DFT results

r²SCAN run on SnTi4Sb in P-6m2, hexagonal finished: maximum on-site magnetic moment = 0.60 μB, magnetization = 0.11 T, magnitude of the spin polarization at the Fermi level = 49 %, energy advantage of parallel spin alignment over the best alternative arrangement = 10 meV per magnetic atom
derived from AFQMC on cohesion (with the RPA's size correction) run on CdLiSb in F-43m, cubic finished: cohesive energy gain due to electron correlation = 1.19 eV/atom
r²SCAN run on Sn3NiY (201) surface in Pbcm, orthorhombic, nonmagnetic calculation finished: surface formation energy = 0.89 J/m²
r²SCAN run on Ir3Y5 in P63/mcm, hexagonal finished: ρ = 9.07 g cm⁻³, energy relative to competing phases = 49 meV/atom, E_coh per atom = 6.03 eV/atom, electronic DOS g(E_F) = 0.59 per eV per atom
r²SCAN run on GaFe3Mn in P21/m, monoclinic finished: ρ = 7.69 g cm⁻³, energy relative to competing phases = 82 meV/atom, E_coh per atom = 4.05 eV/atom, electronic DOS g(E_F) = 0.53 per eV per atom
r2SCAN+rVV10 run on rocksalt calcium monotelluride in Fm-3m, cubic finished: volume = 32.0 Å³ per atom [experimental value: volume 31.93 Å³/atom (diffraction)]
r²SCAN run on AlTcFe2 in Fm-3m, cubic finished: magnetic polarization (J = μ_0M) from r2SCAN = 0.00 T
r2SCAN+rVV10 run on titanium triselenide (TiSe3) in P21/m, monoclinic finished: formation energy = -0.97 eV/atom
r²SCAN run on G-phase Co16Ta6Ge7 finished: bulk modulus B = 221 GPa
r²SCAN run on cubic Laves phase Ni2Gd finished: ρ = 10.00 g cm⁻³, energy relative to competing phases = -3 meV/atom, E_coh per atom = 4.78 eV/atom, electronic DOS g(E_F) = 0.38 per eV per atom
r²SCAN run on Co2Sc3Ge3 in Cmcm, orthorhombic finished: volume = 16.5 Å³ per atom [experimental value: volume 16.76 Å³/atom (diffraction)]
r²SCAN run on ZrHfSeS5 in Pm, monoclinic finished: Raman shift of the strongest line above 50 cm⁻¹ = 419 cm^-1, Raman efficiency of the most intense line above 50 cm⁻¹ = 9024.4 10⁻⁹ per cm and steradian, total Raman scattering efficiency above 50 cm⁻¹ (excluding LO modes) = 17803.0 10⁻⁹ per cm and steradian, integrated intensity of the strongest Raman mode normalized to the total spectral area = 51 %, frequency of the highest optical mode at q = 0 neglecting LO–TO splitting = 534 cm^-1